First-principles data

formula & symmetry & experiment & functional & remark & V/N [A^3/atom] \\
\hline
Zn$_{2}$CdHgTe$_{4}$ & I$\bar{4}$2m & - & DFT-r2SCAN & - & 31.8 \\
Sn2CdS3 & I4/mmm & - & r2SCAN+SOC & - & 23.7 \\
Ag$_{3}$Al$_{5}$ & P4/mmm & - & PET-OMat-S (machine-learned potential) & - & 16.9 \\
LaFeF$_{6}$ & Fm$\bar{3}$m & - & DFT-PBEsol & - & 19.2 \\
Sb5Se8 & F-43m & - & DFT-r2SCAN & - & 31.8 \\
Nb$_{3}$AgHg & Fmm2 & - & PET-MAD-S 1.6 (machine-learned potential) & - & 18.4 \\
CdAl$_{4}$SbAs$_{2}$PSe & Pm & - & DFT-HSE06 & - & 24.5 \\
Cs2IrCl4Br2 & No. 139 & - & DFT-PBEsol & - & 30.1 \\
InB$_{4}$N$_{5}$ & Cm & - & DFT-PBEsol & doubtful: it relaxed to a cell whose proportions differ from the given one's by over 8% & 7.3 \\
Rb$_{3}$K$_{2}$CuP$_{2}$ & R$\bar{3}$m & - & GAM & - & 32.7 \\
Rh$_{8}$Co & I4/mmm & - & DFT-PBEsol & not the ground state & 13.2 \\
Ba$_{5}$O$_{4}$ & I4/m & - & DFT-PBEsol & - & 23.4 \\
La2Cu8AlIn & Immm & - & DFT-r2SCAN & - & 16.8 \\
Cs$_{4}$BeAsP & R3m & - & PBE0+SOC & - & 42.2 \\
CuP$_{4}$ & P2$_{1}$/c & - & DFT-r2SCAN & - & 16.8 \\
Pb$_{2}$CdI$_{6}$ & P$\bar{3}$1m & - & r2SCAN+D3(BJ) & - & 41.0 \\
PtSn$_{2}$ & P2$_{1}$/c & PtSn2 (Fm-3m): volume 22.25 Å³/atom (diffraction) & DFT-r2SCAN & - & 23.3 \\
Zr3S5Te & R3 & - & r2SCAN+D3(BJ) & - & 24.6 \\
AgIrAu10 & P-1 & - & DFT-HSE06 & - & 17.2 \\
Hf$_{2}$PtNiSi$_{2}$ & R3m & - & MACE-MPA-0 (machine-learned potential) & - & 17.4 \\
Ti$_{4}$Ag$_{5}$Au & Amm2 & - & DFT-r2SCAN & - & 17.2 \\
tysonite-type bismuth fluoride & - & BiF3 (Fm-3m): volume 12.09 Å³/atom (295 K, diffraction) & r2SCAN+SOC & - & 12.9 \\
Hf$_{5}$S$_{5}$Se$_{3}$Te$_{2}$ & Cm & - & HSE06+D3 & - & 25.3 \\
Y$_{5}$Ge$_{4}$ & C2/m & Y5Ge4 (Pnma): volume 24.04 Å³/atom (298 K, diffraction) & r2SCAN+D3(BJ)-ATM & - & 23.5 \\
alpha-vanadia & - & volume 12.80 Å³/atom (292 K, diffraction) & HSE06+D3 & - & 13.0 \\
Ni$_{4}$Au$_{3}$ & I4/mmm & - & PET-OMat-S (machine-learned potential) & - & 13.8 \\
NaLiZnTe2 & P3m1 & - & PET-MAD-S 1.6+D3(BJ) (machine-learned potential) & - & 25.1 \\
SrPdAuSi2 & I-4m2 & - & DFT-PBEsol & - & 18.7 \\
oP10-chromium tetraboride & - & CrB4 (Immm): volume 7.45 Å³/atom (diffraction) & DFT-PBEsol & - & 7.2 \\
EuMgAl3 & F222 & - & PET-OMat-S (machine-learned potential) & - & 22.6 \\
Pt2Pd2Ni5 & C2/m & - & DFT-r2SCAN & - & 12.7 \\
Mn$_{2}$Co$_{4}$PdPtNi$_{8}$ & I$\bar{4}$2m & - & DFT-PBEsol & - & 11.2 \\